Computed values

| crystal | symmetry | theory | formation energy per atom [eV/atom] | measured |
|---|---|---|---|---|
| tetragonal Mn2Co4BeSi | P4/mmm, tetragonal | DFT (PBE) | -0.3 | - |
| rhombohedral ordered LaSb0.5As0.5 | R-3m, rhombohedral | r2SCAN+rVV10 | -1.7 | - |
| PbF4 | F222 | DFT (PBE) | -1.8 | PbF4 (I4/mmm): formation enthalpy = -222.3 kcal/mol (single crystal, 298 K) |
| monoclinic SrGaOsO5 | C2/c, monoclinic | r2SCAN meta-GGA | -2.0 | - |
| monoclinic Li4Ni3AlO8 | C2/m, monoclinic | r2SCAN meta-GGA | -1.9 | - |
| monoclinic CaCd2Fe(SO4)4 | Pm, monoclinic | r2SCAN meta-GGA | -1.7 | - |
| LiSrAlF6 (LiSAF) | - | HSE06 hybrid DFT | -3.7 | - |
| trigonal ScF3 | P-3m1, trigonal | r2SCAN meta-GGA | -4.2 | ScF3 (Pm-3m): formation enthalpy = -1629 kJ/mol, or -4.221 eV/atom (298.15 K, fluorine calorimetry) |
| orthorhombic LuTe3 | Cmcm, orthorhombic | rev-vdW-DF2 | -0.8 | - |
| orthorhombic K2NaScSb2 | Ibam, orthorhombic | r2SCAN meta-GGA | -0.8 | - |
| triclinic NaCrF3 | P-1, triclinic | DFT (PBE) | -2.4 | - |
| hexagonal NpAuHg | P63/mmc, hexagonal | r2SCAN meta-GGA | -0.5 | - |
| Cu3ZnAsO8 | R-3m | r2SCAN meta-GGA | -0.7 | - |
| orthorhombic MnNiAs | Pnma, orthorhombic | r2SCAN meta-GGA | -0.4 | - |
| Li3PO2F4 | I-42m | HSE06 hybrid DFT | -2.8 | - |
| orthorhombic CrGe | Pnma, orthorhombic | r2SCAN meta-GGA | 0.1 | - |
| hexagonal CsCdAs | P-6m2, hexagonal | r2SCAN meta-GGA | -0.5 | - |
| IrCuB | Fdd2 | r2SCAN meta-GGA | -0.2 | - |
| orthorhombic perovskite LaScO3 | - | DFT (PBE) | -3.5 | - |
| LaSI | Pnma | DFT (PBE) | -1.9 | - |
| orthorhombic ZnIn2S4 | Cmc21, orthorhombic | DFT (PBE) | -0.5 | - |
| monoclinic BaHPO4·H2O | P21, monoclinic | r2SCAN+rVV10 | -2.2 | - |
| orthorhombic Dy3O4Br | Cmcm, orthorhombic | DFT (PBE) | -3.3 | - |
| tetragonal CeNi2B2N | I4/mmm, tetragonal | r2SCAN meta-GGA | -0.8 | - |